{"compound": "BaSrSiO4", "space_group": "No. 11", "method": "r2SCAN", "bulk modulus [GPa]": 58}
{"compound": "Ni3Rh", "space_group": "No. 194", "method": "r2SCAN", "bulk modulus [GPa]": 228}
{"compound": "molybdenite (MoS2)", "space_group": "No. 194", "method": "r²SCAN+rVV10", "bulk modulus [GPa]": 55, "observed": "bulk modulus 53.4 GPa (powder, energy-dispersive synchrotron XRD in a diamond anvil cell)"}
{"compound": "B2 CoAl", "method": "r2SCAN", "bulk modulus [GPa]": 177, "observed": "bulk modulus 162 GPa"}
{"compound": "La5SbTe5", "space_group": "C2/m", "method": "r²SCAN+rVV10", "bulk modulus [GPa]": 47}
{"compound": "Sc2Au2Sn", "space_group": "No. 127", "method": "r2SCAN", "bulk modulus [GPa]": 105}
{"compound": "La3Ni2In3", "space_group": "No. 189", "method": "r2SCAN", "bulk modulus [GPa]": 64}
{"compound": "Ti2MoPb", "space_group": "No. 123", "method": "r2SCAN", "bulk modulus [GPa]": 138}
{"compound": "Ga4SnSb2Te", "space_group": "No. 121", "method": "r²SCAN+rVV10", "bulk modulus [GPa]": 51}
{"compound": "Rb2CrF6", "space_group": "I4/mmm", "method": "r2SCAN", "bulk modulus [GPa]": 21}
{"compound": "Fe5Co6Si", "space_group": "No. 71", "method": "r2SCAN", "bulk modulus [GPa]": 204}
{"compound": "Th3TlC2", "space_group": "No. 194", "method": "r2SCAN", "bulk modulus [GPa]": 89}